{"compound": "AgGa2AsSe2", "space_group": "I-4m2, no. 119", "method": "evGW@r2SCAN", "calculated minimum direct band gap [eV]": 0.947}
{"compound": "YAlO3", "space_group": "Pnma", "system": "-1.2% uniaxial strain along [100]", "method": "GGA-PBEsol", "frequency of the lowest Γ-point optical mode (negative values denote imaginary frequencies) [cm^-1]": 126.9, "⟨ε∞⟩": 4.167, "static refractive index n(0) averaged over directions": 2.041, "experiment": "unstrained YAlO3 (Pnma): refractive index = 1.96; unstrained YAlO3 (orthorhombic distorted perovskite (Pbnm), Pnma): electronic permittivity = 3.625 (single crystal, along b, 300 K, spectroscopic ellipsometry)"}
{"compound": "ordered AlP0.6As0.4", "space_group": "R3m, no. 160", "method": "BEEF-vdW", "electron band mass [m₀]": 0.35}
{"compound": "Ti4ZnC2S", "space_group": "P-6m2, no. 187", "method": "SevenNet-0 (machine-learned potential)", "remark": "without LO-TO splitting", "highest optical phonon frequency at Γ [cm^-1]": 509}
{"compound": "ZnTaVO6", "space_group": "P1", "method": "PBEsol+DMFT", "largest screened d-shell local moment in the paramagnetic phase [μ_B]": 0.061, "instantaneous d-shell moment (maximum over sites) [μ_B]": 1.477}
{"compound": "MgYZn2Pb", "space_group": "I-4m2, no. 119", "method": "r²SCAN", "unit cell dimension a [Å]": 4.293, "lattice constant c [Å]": 11.69, "theoretical density [g/cc]": 6.951, "mean NN distance [Å]": 2.691}
{"compound": "Pt2MgGa", "space_group": "P4/mmm, no. 123", "method": "r²SCAN", "theoretical density [g/cc]": 13.27, "mean NN distance [Å]": 2.683, "unit cell dimension a [Å]": 2.907, "lattice constant c [Å]": 7.167, "mean bond length between the Mg site and its 12 nearest neighbours [Å]": 2.850}
{"compound": "BaGa2S2Se2", "space_group": "Cccm, no. 66", "method": "GGA-PBEsol", "formation energy per atom [eV atom⁻¹]": -1.16}
{"compound": "SrLaAu2P2", "space_group": "P-3m1, no. 164", "system": "-2.4% axial strain in the [11-20] direction", "method": "r²SCAN", "remark": "without LO-TO splitting", "highest optical phonon frequency at Γ [cm^-1]": 255}
{"compound": "BeGa2SiN4", "space_group": "I-42m, no. 121", "method": "HSE", "calculated minimum direct band gap [eV]": 4.863, "harmonic average of the effective mass of holes over crystal directions [m₀]": 0.553}
{"compound": "Ag5BrI4", "space_group": "I4/mmm", "method": "optB88-vdW", "atomic volume [Å3/atom]": 27.9}
{"compound": "ZrRh2", "space_group": "P63/mmc", "method": "r²SCAN", "calculated Eg [eV]": 0.00}
{"compound": "ordered Ba0.75Sr0.25GaSi", "space_group": "P-6m2, no. 187", "system": "-2.25% axial strain in the [0001] direction", "method": "HSE", "average DOS within approximately ±0.4 eV of the Fermi level [states/eV per atom]": 0.358, "strain energy per atom [meV atom⁻¹]": 3.240, "axial stress under uniaxial loading (tensile positive) [GPa]": -1.763}
{"compound": "AlBN2", "space_group": "Cm", "system": "-0.5% biaxial strain in the (100) plane", "method": "HSE", "calculated Eg [eV]": 4.34}
{"compound": "Be2PN3", "space_group": "Cmc21", "method": "MACE-MPA-0 (machine-learned potential)", "formation energy per atom [eV atom⁻¹]": -1.08}
{"compound": "Ir2CuZn5", "space_group": "I4/mmm", "method": "r²SCAN", "ρph(300 K) in the ab plane [micro-ohm cm]": 18.54, "c-axis electron-phonon resistivity at 300 K [micro-ohm cm]": 12.78, "electron-phonon coupling strength λ": 0.402, "electronic mean free path at T = 300 K [nm]": 7.733}
{"compound": "AgCuSc2Se4", "space_group": "I-42m, no. 121", "system": "-0.75% axial strain in the [001] direction", "method": "r²SCAN", "average lateral strain [%]": 0.300}
{"compound": "SrMg2PAs", "space_group": "P3m1", "method": "M08-HX", "calculated Eg [eV]": 3.90}
{"compound": "ZnBeSe2", "space_group": "I-42d", "system": "+4.5% shear strain between [110] and [001]", "method": "r²SCAN", "frequency of the lowest Γ-point optical mode (negative values denote imaginary frequencies) [cm^-1]": 90.34, "⟨ε∞⟩": 6.012, "static refractive index n(0) averaged over directions": 2.452}
{"compound": "ordered W0.625Mo0.375", "space_group": "P-4m2, no. 115", "method": "GGA-PBEsol", "remark": "doubtful", "average DOS within approximately ±0.2 eV of the Fermi level [states/eV per atom]": 0.463}
{"compound": "IrPdSi2", "space_group": "Pmc21", "method": "GGA-PBEsol", "Debye temperature ΘD from the average sound velocity [K]": 404.4}
{"compound": "ZrMoN", "space_group": "P4/nmm, no. 129", "system": "+1% [110] uniaxial strain, lateral dimensions fixed", "method": "SCAN", "calculated Eg [eV]": 0.00}
{"compound": "CaZn2Ag2", "space_group": "I4/mmm, no. 139", "method": "r²SCAN", "ρ0λ along c [10⁻¹⁶ Ω m²]": 10.09}
{"compound": "Ag2Pt5", "space_group": "I4/mmm", "method": "PET-MAD-S 1.6 (machine-learned potential)", "frequency of the lowest Γ-point optical mode (negative values denote imaginary frequencies) [cm^-1]": 34.58}
{"compound": "Hf2Ru6B", "space_group": "Fm-3m", "method": "HSE12", "calculated Eg [eV]": 0.00}
{"compound": "TaAu5", "space_group": "C2/m, no. 12", "system": "at 12 GPa", "method": "r²SCAN", "unit cell dimension a [Å]": 12.16, "lattice parameter b [Å]": 2.831, "lattice constant c [Å]": 5.943, "theoretical density [g/cc]": 19.52, "mean NN distance [Å]": 2.805, "shortest Au–X distance (X in the first shell) [Å]": 2.792}
{"compound": "Mn4GaC", "space_group": "I422, no. 97", "method": "r²SCAN", "remark": "not the ground state; doubtful", "formation energy per atom [eV atom⁻¹]": 0.73}
{"compound": "Mn2Sn", "space_group": "P4/nmm", "method": "GGA-PBEsol", "remark": "doubtful", "net magnetization [μ_B/atom]": 0.52, "experiment": "Mn2Sn (P63/mmc): saturation moment per atom = 0.9 μB"}
{"compound": "Ba2MgH6", "space_group": "P-3m1, no. 164", "method": "RPA@r2SCAN", "formation energy per atom [eV atom⁻¹]": -0.56}
{"compound": "Bi3SbTe4I4", "space_group": "P3m1, no. 156", "method": "MS1", "remark": "doubtful: it includes the strain energy of another functional's geometry", "excess enthalpy over a mechanical mixture of P3m1 BiTeI and P3m1 SbTeI [meV atom⁻¹]": 0.219}
{"compound": "TiNi6In", "space_group": "P4/mmm, no. 123", "method": "r²SCAN", "theoretical density [g/cc]": 8.924, "mean NN distance [Å]": 2.523, "unit cell dimension a [Å]": 3.643, "lattice constant c [Å]": 7.220, "mean bond length between the Ti site and its 12 nearest neighbours [Å]": 2.529}
{"compound": "BaLa2TiO6", "space_group": "R3, no. 146", "method": "r²SCAN", "frequency of the lowest Γ-point optical mode (negative values denote imaginary frequencies) [cm^-1]": 80.48, "⟨ε∞⟩": 4.470, "static refractive index n(0) averaged over directions": 2.114, "birefringence Δn (ne − no)": -0.092}